Calculated properties

Formula	Space group	System	Theory	Remark	Result	expt.
ordered Zr0.5Ti0.5Si2	#22	+1.2% uniaxial deformation along [100]	PET-OMat-S (machine-learned potential)	-	energy relative to the unstrained cell 1.755 meV/atom; uniaxial stress, positive in tension 2.989 GPa	-
cubic GaP	-	-	PBEsol	-	volume 20 Å³ per atom	volume = 20.24 Å³/atom (diffraction)
AgRbCl2	#164	-	PW91	-	computed smallest direct gap 2.744 eV	-
La2CoCuSb4	P-4m2	+1.5% biaxial strain in the (001) plane	r2SCAN+rVV10	doubtful	net magnetic moment 0.2 μB per atom	-
AlCd3Ir3As	#25	-	PBEsol	-	volume 17 Å³ per atom	-
Pb2RbTlI6	#123	-	PBEsol	-	computed band gap 1.3 eV	-
cubic CaTiO3	Pm-3m	-	GW (G0W0 from PBE)	-	computed band gap 3.4 eV	CaTiO3 (Pnma): band gap = 3.5 eV (approximate value)
Al2Co	#164	-	PBEsol	-	density of states within about 0.2 eV of the Fermi level 0.590 states/eV per atom; mean Fermi velocity 4.720 10⁵ m/s; spin polarisation near the Fermi level -5.02 %; shear modulus (Hill average) 64.37 GPa; Young's modulus (Hill average) 164.9 GPa; elastic constant C11 205.2 GPa	-
MgSc4CdAl2	R-3m	-2% biaxial strain in the (10-10) plane	PET-OMat-S (machine-learned potential)	-	energy relative to the unstrained cell 7.281 meV/atom; mean in-plane stress, positive in tension -2.863 GPa	-
Mo	#229	-	revPBE	-	bulk modulus 251 GPa	bulk modulus = 272.5 GPa (298 K, isothermal)
CSi2	C2/m	-2.4% biaxial strain in the (100) plane	GFN1-xTB (tight binding)	-	volume 14 Å³ per atom	-
MnVAsP	P3m1	at 6 GPa	PBEsol	-	change in volume -3.893 %	-
HgZn2S3	P3m1	-	PET-MAD-S 1.6 (machine-learned potential)	-	shear modulus (Hill average) 23.89 GPa; Young's modulus (Hill average) 64.07 GPa; elastic constant C11 96.16 GPa; elastic constant C12 50.28 GPa; elastic constant C13 45.38 GPa; elastic constant C33 134.1 GPa	-
Ni2CoWSi8	#99	-	PW91	-	density of states within about 0.4 eV of the Fermi level 0.298 states/eV per atom	-
Hf3C2	#194	-	r²SCAN	-	density of states within about 0.2 eV of the Fermi level 0.237 states/eV per atom	-
Li2SbNbO6	#148	-	PET-OMat-S (machine-learned potential)	-	shear modulus (Hill average) 91.98 GPa; Young's modulus (Hill average) 226.4 GPa; elastic constant C11 261.5 GPa; elastic constant C12 54.04 GPa; elastic constant C13 94.64 GPa; elastic constant C33 254.7 GPa	-